Simulation summary

When As₂S₃ (arsenic trisulfide) in C2/m is calculated with PBE+D3(BJ), the volume is 20.5 Å³ per atom. In experiments on As2S3 (P21/c), the volume is 23.14 Å³/atom (diffraction). When GaBSb₂ in R3m is calculated with SevenNet-0 (machine-learned potential) (remark: without LO-TO splitting), the highest optical phonon frequency at Γ is 485 cm⁻¹. We ran PBEsol on GaInSeTe in Fmmm (+0.75% [010] uniaxial strain) and found that its cell length a is 6.506 Å, its b is 11.42 Å, its c-axis length is 11.58 Å, its ρ is 6.036 g/cc, its ⟨d_NN⟩ is 2.699 Å and its distance from gallium to the closest atom in its first coordination shell is 2.448 Å. When BiTl₂K in Fm3̄m is calculated with SevenNet-0 (machine-learned potential), the lowest zone-centre optic mode frequency (negative when imaginary) is 45.39 cm⁻¹. When LiNbO₃ (lithium niobate) in C2/m (-0.5% biaxial strain parallel to (001)) is calculated with HSE06@PBE, the calculated E_gap is 5.49 eV. In experiments on unstrained LiNbO3 (R3c), the band gap is 4.09 eV (UV absorption edge). We ran PBEsol on TaTiCN in P4/mmm and found that its density of states N(E) averaged over approximately E_F ± 0.2 eV is 0.360 states/eV per atom, its average electron speed at the Fermi level is 7.667 10⁵ m/s, its modulus of rigidity (Hill average) is 214.8 GPa, its VRH Young's modulus is 526.8 GPa, its second-order elastic constant C11 is 589.7 GPa and its second-order elastic constant C12 is 244.2 GPa. When AlGa₅As₆ in P3m1 is calculated with PBEsol, the formation energy from the elements is -0.32 eV/atom. We ran PET-OMAD-S (machine-learned potential) on ZnSiN₂ (zinc silicon nitride) in R3m (+1.5% biaxial strain parallel to (101̄0)) and found that its volume is 10.7 Å³ per atom. When ZrSi₅C₃Ge₃ in P3m1 is calculated with revTPSS, the density of states N(E) averaged over approximately E_F ± 0.4 eV is 0.252 states/eV per atom. When Tl₂N₂O₃S₃ in Pm is calculated with SCAN (remark: doubtful: it includes the strain energy of another functional's geometry), the formation energy from the elements is -0.10 eV/atom. We ran LAK on AlP in P-6m2 and found that its volume is 16.6 Å³ per atom. When ordered Ta₀.₅Nb₀.₅N in P3m1 is calculated with SevenNet-0 (machine-learned potential), the modulus of rigidity (Hill average) is 48.25 GPa, the VRH Young's modulus is 134.4 GPa, the second-order elastic constant C11 is 262.2 GPa, the second-order elastic constant C12 is 155.9 GPa, the second-order elastic constant C13 is 163.0 GPa and the second-order elastic constant C33 is 456.8 GPa.